rev-vdW-DF2 predicts that a two-dimensional crystal of TiHfN<sub>2</sub>Cl<sub>2</sub> (#11) (thickness of 2 layers) has an EA of 5.45 eV.
PBEsol+D3(BJ) predicts that the (010) surface plane of ferroelectric NaNO<sub>2</sub> (10.8-Å-thick slab) has an EA of 4.33 eV.
PBEsol gives the (110) surface plane of cubic CdS (#216) (12.4-Å-thick slab) an EA of 4.54 eV. As measured, CdS (P63mc) has an electron affinity of 4.5 eV (n-type).
r2SCAN predicts that the (11-20) surface plane of AlGaN<sub>2</sub> (#156) (9.5-Å-thick slab) has an EA of 3.33 eV.
PBEsol gives the (11-20) surface plane of Cd<sub>2</sub>PI (#156) (10.9-Å-thick slab) an EA of 4.03 eV.
HSEsol predicts that the (001) surface plane of rutile HfO<sub>2</sub> (#136) (4.8-Å-thick slab) has an EA of 1.93 eV. In experiments on HfO2 (phase not stated), the electron affinity is 2.5 eV.
PBE+D3(BJ) gives the (100) surface of Ga2AlSbAs2 (Imm2) (8.3 Å film) an EA of 4.02 eV.
PW91 predicts that the (11-20) surface plane of HgCd<sub>4</sub>Te<sub>5</sub> (#160) (4.6-Å-thick slab) has an EA of 3.11 eV.
HSE06@PBE predicts that a two-dimensional crystal of BiSbTe<sub>3</sub> (#11) (thickness of 2 layers) has an EA of 4.20 eV.
LDA predicts that the (010) surface of GeSi2N4 (P21/m) (4.4 Å film) has an EA of 5.47 eV.
LDA predicts that a sheet of MnZnCl4 has an EA of 4.90 eV.
PBE+D3 gives the (010) surface plane of AlGa<sub>2</sub>Sb<sub>3</sub> (#44) (19.5-Å-thick slab) an EA of 4.05 eV.
PBEsol+D3(BJ) gives the (010) surface of LiBC5 (Amm2) (7.6 Å film) an EA of 4.48 eV.
LDA predicts that a sheet of Li3AuH4O4 (Cm) (2 layers) (remark: doubtful) has an EA of 4.03 eV.
rev-vdW-DF2 gives a two-dimensional crystal of Ge<sub>2</sub>Al<sub>2</sub>S<sub>5</sub> (#164) (1 monolayer) an EA of 5.51 eV.
SCAN gives the (110) surface of GeSi3 (Pmma) (4.1 Å film, hydrogen-capped) an EA of 3.03 eV.
HSE06@PBE predicts that a two-dimensional crystal of LuOBiS<sub>2</sub> (#129) (thickness of 2 layers) has an EA of 4.07 eV.
vdW-DF-C09 predicts that the (11-20) surface plane of GaInNSb (#160) (7.7-Å-thick slab) has an EA of 4.28 eV.
PBE+rVV10L predicts that the (001) surface plane of reidite (ZrSiO<sub>4</sub>) (#88) (5.3-Å-thick slab) has an EA of 3.32 eV.
HSE06+D3(BJ) predicts that the (11-20) surface of GdInN2 (R-3m) (3.5 Å film) has an EA of 2.99 eV.
HSE06@PBE gives the (11-20) surface plane of SnGeSeTe (#160) (8.4-Å-thick slab) an EA of 3.82 eV.
PBEsol gives the (11-20) surface plane of AlGaAsSb (#156) (6.3-Å-thick slab) an EA of 4.61 eV.
PBE gives the (100) surface plane of beta-Ga<sub>2</sub>O<sub>3</sub> (#12) (12.1-Å-thick slab) an EA of 5.05 eV. Experiment gives it an electron affinity of 4 eV (single crystal, (100) face, photoemission spectroscopy).
PBE predicts that a two-dimensional crystal of Al<sub>2</sub>MgH<sub>8</sub> has an EA of 3.08 eV.